Computed values

Within SCAN, orthorhombic KBiHf<sub>2</sub>O<sub>6</sub> in Pmm2 ([010] axis strained uniaxially by +3%) (remark: doubtful) is found to have a direction-averaged hole mass m<sub>h</sub> (harmonic mean) of 1.770 m_e. rock-salt ZnTe in Fm-3m was studied in GGA-PBEsol, where its volume per atom equals 23 Å³/atom. As measured, ZnTe (F-43m) has a volume of 28.08 Å³/atom (diffraction). tetragonal ordered In<sub>0.5</sub>Ga<sub>0.5</sub>N in P-4m2 was studied in PET-MAD-S 1.6 (machine-learned potential), where its bulk modulus B<sub>0</sub> equals 161 GPa. Within r²SCAN, orthorhombic GaBNAs in Pmn2<sub>1</sub> is found to have a formation energy of -0.3 eV atom⁻¹. Within GGA-PBE, Ga2AlAs3 in P3m1 (-2.4% biaxial strain in the (10-10) plane) is found to have a volume per atom of 23 Å³/atom. Within GFN1-xTB (tight binding), wurtzite GaN in P63mc is found to have a softest optical mode frequency at q = 0 (negative if unstable) of 97.22 cm-1. monoclinic ordered Zr<sub>0.5</sub>Ti<sub>0.5</sub>O<sub>2</sub> in P2<sub>1</sub> ([010] axis strained uniaxially by +3%) was studied in DFT-LDA, where its cell length a equals 4.837 Å, its cell parameter along the b axis equals 5.181 Å, its lattice parameter c equals 5.001 Å, its density ρ equals 5.445 g/cc, its average nearest-neighbor distance equals 1.994 Å and its shortest Zr–neighbor distance in the first coordination shell equals 2.026 Å. When unstrained Zr0.5Ti0.5O2 (orthorhombic, Pbcn) is measured, the density is 5.15 g/cm³ (theoretical density from unit cell). Within optB88-vdW, TiNbAlC in P-3m1 is found to have a volume per atom of 14 Å³/atom. trigonal CoCu in P-3m1 was studied in EAM (force field) (remark: without LO-TO splitting), where its ω<sub>max</sub>(Γ) equals 296 cm-1. Within GGA-PBEsol, tetragonal Sr<sub>2</sub>TiSnO<sub>6</sub> in I4/m is found to have a softest optical mode frequency at q = 0 (negative if unstable) of -40.83 cm-1, a mean high-frequency relative permittivity of 4.986, a directionally averaged long-wavelength refractive index of 2.233 and an optical birefringence (extraordinary minus ordinary) of 0.019. trigonal SrGa<sub>2</sub>H<sub>2</sub> in P-3m1 was studied in WC (remark: doubtful: it includes the strain energy of another functional's geometry), where its formation energy equals -0.4 eV atom⁻¹. Within PW91, chalcopyrite silver gallium telluride is found to have a volume per atom of 32 Å³/atom. Experiment gives it a volume of 29.51 Å³/atom (diffraction). Within CHGNet 0.3.0 (machine-learned potential), cubic silver tantalate (AgTaO<sub>3</sub>) in Pm-3m ((001)-plane biaxial strain: -1%) is found to have a softest optical mode frequency at q = 0 (negative if unstable) of -138.1 cm-1. Li4ZrTiSi2O10 in P4mm (+2.4% biaxial strain in the (001) plane) was studied in PET-OMat-S (machine-learned potential), where its energy relative to the unstrained structure equals 7.163 meV atom⁻¹ and its direction-averaged in-plane stress σ<sub>ip</sub> (positive for tension) equals 4.431 GPa. hexagonal silica (SiO<sub>2</sub>) in P6<sub>2</sub>22 was studied in GGA-PBE, where its volume per atom equals 14 Å³/atom. When it is measured, the volume is 13.23 Å³/atom (diffraction). tetragonal BaHfZn<sub>2</sub> in P4/mmm ([110] axis strained uniaxially by +2%) was studied in GGA-PBE (remark: doubtful), where its ⟨v<sub>F</sub>⟩ equals 4.077 10⁵ m/s and its energy relative to the unstrained structure equals 3.120 meV atom⁻¹. SrBr2 in Fm-3m (on the lattice of SrCl2) was studied in GGA-PBE, where its average nearest-neighbor distance equals 3.048 Å and its avg. NN distance at the Br site (4 neighbors) equals 3.048 Å. Within GGA-PBE, GeBi3SbS7 in P3m1 is found to have a calculated direct band gap of 0.538 eV. hexagonal HfCrN<sub>2</sub> in P-6 was studied in GGA-PBEsol (remark: not the ground state; doubtful), where its volume per atom equals 10 Å³/atom. Within PET-OMat-S+D3(BJ) (machine-learned potential), tetragonal ordered AlP<sub>0.75</sub>As<sub>0.25</sub> in P-4m2 ((001)-plane biaxial strain: +0.75%) is found to have a volume per atom of 21 Å³/atom. Within GGA-PBEsol, trigonal GeVCSn in P3m1 (remark: not the ground state) is found to have a formation energy of 0.7 eV atom⁻¹. Within revPBE+D3(BJ), hexagonal Li<sub>3</sub>Cl<sub>2</sub>Br in P-6m2 is found to have a direction-averaged hole mass m<sub>h</sub> (harmonic mean) of 0.783 m_e. Mo2NiCo in P3m1 (on the lattice of Mo2RuCo) was studied in GGA-PBEsol, where its calculated bandgap equals 0.0 eV. A sheet of InGaTe3 was studied in r²SCAN, where its average in-plane Young's modulus of the sheet equals 59.08 N/m.